## cubic perovskite BaMoO3 in Pm-3m, -2% uniaxial strain along [111]
r²SCAN results
atomic volume: 13.1 Å3/atom

## ordered MoGe0.5Si1.5 in Cm
r²SCAN+SOC results
atomic volume: 13.8 Å3/atom

## lanthanum gold oxide (LaAuO2) in P63/mmc
r²SCAN results
atomic volume: 19.4 Å3/atom

## AlIn2NSb2 in P3m1, at 6 GPa
r²SCAN-L results
atomic volume: 23.8 Å3/atom

## cerium tin oxide (CeSnO4) in P4/mmm
PBEsol+D3(BJ) results
atomic volume: 12.0 Å3/atom

## hafnium aluminum carbide (HfAlC2) in P4/mmm
vdW-DF-cx results
atomic volume: 11.4 Å3/atom

## NNbO2Sr in I4cm, +0.5% uniaxial strain along [110]
HSE06 results
atomic volume: 13.4 Å3/atom

## scandium yttrium nitride (Sc2YN3) in Cmcm
HISS+SOC results
atomic volume: 12.4 Å3/atom

## BrCl5RbScZn in P1
SevenNet-l3i5+D3(BJ) (machine-learned potential) results
atomic volume: 29.1 Å3/atom

## ZrPd2Au in Fmmm
r²SCAN+D3(BJ) results
atomic volume: 16.4 Å3/atom

## ordered Ga0.75Al0.25As0.5Sb0.5 in Pmm2
r²SCAN+rVV10 results
atomic volume: 25.5 Å3/atom

## InGa5BAs7 in R3m, +1.5% uniaxial strain along [0001]
r²SCAN results
atomic volume: 22.5 Å3/atom

## InScB2N4 in I-42m
r²SCAN+D3(BJ) results
atomic volume: 9.6 Å3/atom

## CMoNNb in P21/m
PET-OMat-S (machine-learned potential) results
atomic volume: 10.9 Å3/atom

## WNi4 in I4/m, -2% uniaxial strain along [100]
GGA-PBEsol results
atomic volume: 11.2 Å3/atom
measured: unstrained WNi4 (I4/m): volume 11.67 Å³/atom (diffraction)

## intermetallic YbHgSn in P63mc, +1% biaxial strain in the (0001) plane
MACE-MPA-0 (machine-learned potential) results
atomic volume: 26.2 Å3/atom

## ordered Cd0.6Zn0.4Se0.6S0.2Te0.2 in Cm, -1% uniaxial strain along [010]
CHGNet 0.3.0+D3(BJ) (machine-learned potential) results
atomic volume: 26.2 Å3/atom

## ordered GaP0.75As0.25 in P3m1
GFN1-xTB (tight binding) results
atomic volume: 22.9 Å3/atom

## intermetallic Ni2Sn in Pmmn
PET-OMat-S (machine-learned potential) results
atomic volume: 14.4 Å3/atom

## intermetallic TiRu5Al4 in P4/mmm
GGA-PBEsol results
atomic volume: 13.4 Å3/atom

## intermetallic Zr2AgZn6 in P6/mmm
PET-OMAD-S (machine-learned potential) results
atomic volume: 16.0 Å3/atom

## hexagonal GaInO3 in P63/mmc
GGA-PBEsol results
atomic volume: 11.5 Å3/atom
measured: volume 11.42 Å³/atom (diffraction)

## corundum-type gallium(III) oxide
optB88-vdW results
atomic volume: 10.2 Å3/atom
measured: Ga2O3 (C2/m): volume 10.44 Å³/atom (273 K, diffraction)

## intermetallic CoRu2Cu in P4/mmm
r²SCAN+rVV10 results
atomic volume: 12.3 Å3/atom